Computed values

tetragonal Ni₄Pd₂PtFe (P4mm, tetragonal) was studied in EAM (force field), where its elastic tensor component C44 equals 93.70 GPa, its Poisson's ratio (Hill) equals 0.352, its polycrystalline longitudinal elastic wave velocity vl equals 4.609 km/s, its transverse wave speed cT in a polycrystalline solid equals 2.200 km/s and its elastic-constant Debye temperature TD equals 318.8 K. Within DFT (PBE), rhombohedral PbSnNi₃S₂ (R3̄m, rhombohedral) (biaxial ε∥ = +1%, (0001) plane) is found to have a volume of 18 Å³ per atom. Within DFT (PBEsol), hexagonal Ni₃Mn₃AsP₂ (P6̄, hexagonal) (under biaxial strain of +2.4% in the (0001) plane, other dimensions fixed) is found to have an electronic DOS in a window of about ±0.2 eV centered on the Fermi energy of 0.725 states/eV per atom, a spin polarization near the Fermi level of -49.31 %, a largest single-site spin moment (m_max) of 2.419 μ_B, a strain energy per atom of 16.47 meV/atom and a ⟨σ∥⟩ (tension positive) of 9.393 GPa. Within PET-OMat-S (machine-learned potential), monoclinic Al₈YRb (C2/m, monoclinic) is found to have a volume of 22 Å³ per atom. Within MACE-MPA-0 (machine-learned potential), monoclinic ordered Mg₀.₅Zn₀.₅O (C2/m, monoclinic) (uniaxially strained by +1% along [010]) is found to have a volume of 10 Å³ per atom. Within DFT-LDA, Hf2Zr2C3N (R3m) (+2% uniaxial strain along [0001]) is found to have a computed band gap of 0.0 eV. tetragonal Ni₂NbHf (P4/mmm, tetragonal) (at p = 3 GPa) was studied in DFT (PBE), where its volume equals 15 Å³ per atom. hexagonal lithium bromide (LiBr) (P6₃/mmc, hexagonal) (biaxial ε∥ = -2%, (101̄0) plane) was studied in GW (G0W0 from PBE), where its computed band gap equals 7.1 eV. When unstrained LiBr (rock salt, Fm-3m) is measured, the band gap is 7.6 eV (mostly low-temperature values). Within DFT (PBEsol), CsCl-type caesium iodide is found to have a volume of 46 Å³ per atom. Experiment gives it a volume of 47.62 Å³/atom (diffraction). LaYAl2O6 (I-42m) (at 3 GPa) was studied in HSE06@PBE, where its computed smallest valence-to-conduction band gap at the same k-point equals 5.467 eV. hexagonal InCu₂Ag₃ (P6̄m2, hexagonal) (biaxial ε∥ = +1.5%, (0001) plane) was studied in DFT (PBE), where its ⟨σ∥⟩ (tension positive) equals 1.991 GPa. Within DFT (PBEsol), tetragonal thallium gallium ditelluride (TlGaTe₂) (I4/mcm, tetragonal) is found to have an electronic DOS in a window of about ±0.4 eV centered on the Fermi energy of 0.312 states/eV per atom.